Simulation summary

* GeSi3O8 (C2), +2.4% biaxial strain parallel to (001): HSE06@PBE calculated smallest direct gap 6.750 eV
* MoW3O12 (I4mm), +0.5% biaxial strain parallel to (001): HSE06@PBE calculated smallest direct gap 1.991 eV
* TiMoN2 (P-6m2), -3% biaxial strain in the (10-10) plane: PBEsol volume 9 Å³ per atom
* Pb4IBr7 (Cm): AM05 formation energy -1.0 eV per atom
* CaMnZn (P4/nmm): LAK calculated band gap 0.0 eV
* BaCaNb2O6 (P4/mmm), +0.75% biaxial strain in the (110) plane: PET-OMat-S (machine-learned potential) volume 14 Å³ per atom
* GaAl3Pd4 (R3): PBE formation energy -0.8 eV per atom
* Cs4ClBr3 (Cmmm), -0.5% biaxial strain parallel to (001): RPBE+D3 calculated band gap 4.7 eV
* MoMnBa2O6 (Fm-3m), external pressure of 4.5 GPa: PBE net magnetic moment 0.4 μB per atom
* Ga2ScBP4 (Pm), external pressure of 8 GPa: PBE longest distance from P to its first shell of neighbours 2.428 Å, change in volume -8.997 %
* Si3Sb4 (P63/m), ε_[1-100] = +1.5%, uniaxial: PBEsol lattice constant c 4.322 Å, density 4.284 g/cm³, mean distance to the nearest neighbour 2.626 Å, shortest distance from Si to its first shell of neighbours 2.606 Å, longest distance from Si to its first shell of neighbours 2.664 Å, mean transverse strain -0.421 %
* PbCs2GeI6 (Fm-3m), +3% biaxial strain in (001), no Poisson relaxation: PBEsol mean electron effective mass 0.14 electron masses
* GeSe (F-43m): SCAN (remark: doubtful: it includes the strain energy of another functional's geometry) formation energy 0.1 eV per atom [experimental value: GeSe (Pnma): formation enthalpy -50.3 kJ/mol, or -0.261 eV/atom (298.15 K, fluorine combustion calorimetry)]
* SnPbSTe (C2/m): PBE lattice constant a 14.52 Å, lattice constant b 4.390 Å, lattice constant c 7.612 Å, density 6.750 g/cm³, mean distance to the nearest neighbour 3.015 Å, β of the conventional cell 100.1 °
* GaMn3N (Pm-3m), +1.5% biaxial strain parallel to (001): r2SCAN density of states within about 0.2 eV of the Fermi level 0.591 states/eV per atom, spin polarisation near the Fermi level -42.45 %, largest spin moment on one atom 2.967 μB [experimental value: unstrained GaMn3N (cubic, Pm-3m): ordered moment 2.34 μB (for Mn, 4.2 K)]
* Ni: LDA elastic constant C12 217.8 GPa, elastic constant C44 167.9 GPa, largest spin moment on one atom 0.577 μB, Poisson's ratio (Hill average) 0.304, longitudinal speed of sound in a polycrystal 6.609 km/s, transverse speed of sound in a polycrystal 3.507 km/s [experimental value: C12 154.9 GPa (single crystal, 300 K), C44 123.5 GPa (10 MHz pulse-echo), ordered moment 0.6 μB (fcc, for Ni, 0 K, neutron diffraction), Poisson's ratio 0.31 (fcc, 298 K), longitudinal speed of sound 5.6 km/s (isotropic), transverse speed of sound 3 km/s (polycrystal, 295 K)]